First-principles data

formula	space group	system	expt.	method	remark	result
Zn2InAlO5	P63/mmc	-1% biaxial strain in the (0001) plane	-	GGA-PBEsol	without LO-TO splitting	highest-frequency Γ mode without LO–TO splitting 709 cm^-1
Pd3 Rb2 Se4	Fddd	+1% uniaxial deformation along [010], cell otherwise fixed	-	r²SCAN	-	⟨d_NN⟩ 2.741 Å; distance from palladium to the closest atom in its first coordination shell 2.469 Å; longest Pd–neighbour distance in the first coordination sphere 2.480 Å
Cu4 Sc1 Y3	Im-3m	ε_biax = -3% in the (001) plane	-	GGA-PBE	-	D(E) averaged from about 0.2 eV below to about 0.2 eV above E_F 0.635 states/eV per atom; average in-plane normal stress (+ tensile, − compressive) -3.619 GPa
Al8 Co1 Lu2	P4/mmm	under 12 GPa pressure	-	GGA-PBE	-	D(E) averaged from about 0.4 eV below to about 0.4 eV above E_F 0.286 states/eV per atom
Au1 Na5 O2 S1	P4/mmm	ε_biax = -1.6% in the (001) plane	-	PBE0@PBE	-	calculated band gap 4.14 eV
K1 Mg1 Sb1	P4/nmm	ε_biax = -2% in the (001) plane	unstrained K1 Mg1 Sb1 (P4/nmm): a = 4.812, c = 8.202 Å (diffraction)	GGA-PBE	-	lattice parameter a 4.745 Å; lattice constant c 8.471 Å; D_calc 3.225 g cm⁻³; ⟨d_NN⟩ 3.147 Å; distance from potassium to the closest atom in its first coordination shell 3.588 Å; longest K–neighbour distance in the first coordination sphere 3.812 Å
HfSe3	-	sheet, on the lattice of HfTe3	-	GGA-PBE	-	IP 5.28 eV
Ge2Si	I-4m2	+2% biaxial strain in the (110) plane, other dimensions held	-	r²SCAN	-	electron band mass 0.27 m0
copper	-	under 6 GPa pressure	Cu (face-centered cubic, Fm-3m) at ambient pressure: a = 3.615 Å (300 K); Cu (fcc, Fm-3m) at ambient pressure: density 8.92 g/cm³ (298 K)	GGA-PBEsol	-	lattice parameter a 3.527 Å; D_calc 9.621 g cm⁻³; ⟨d_NN⟩ 2.494 Å; distance from copper to the closest atom in its first coordination shell 2.494 Å; longest Cu–neighbour distance in the first coordination sphere 2.494 Å; volumetric change -3.262 %
Mg1 Tm1	Pm-3m	-	-	r²SCAN	-	largest local spin magnetic moment μ_spin 1.463 Bohr magnetons
ordered NiGe0.25Si0.75	R3	-	-	GGA-PBE	-	cell volume per atom 12.0 Å3/atom
Al2 La1 O6 Y1	I-42m	-3.6% uniaxial deformation along [100], cell otherwise fixed	-	HSE06@PBE	-	calculated E_g (direct) 5.281 eV
Mn2 Ni3 Pd3	P4mm	-	-	PET-OMat-S (machine-learned potential)	-	single-crystal elastic constant C44 99.21 GPa
Hf1 Mo1 S4	-	2D slab, biaxially strained in plane by +0.75%	-	PBE+SOC	-	work function φ 6.21 eV
ordered Mg2Sn0.5Si0.5O4	F-43m	ε_biax = -1.5% in the (001) plane	-	MACE-MPA-0 (machine-learned potential)	-	strain-induced change in total energy 3.811 meV per atom; average in-plane normal stress (+ tensile, − compressive) -3.858 GPa
Al1 La1 Nb1 O6 Pb1	F-43m	-	-	rSCAN	-	D(E) averaged from about 0.2 eV below to about 0.2 eV above E_F 0.534 states/eV per atom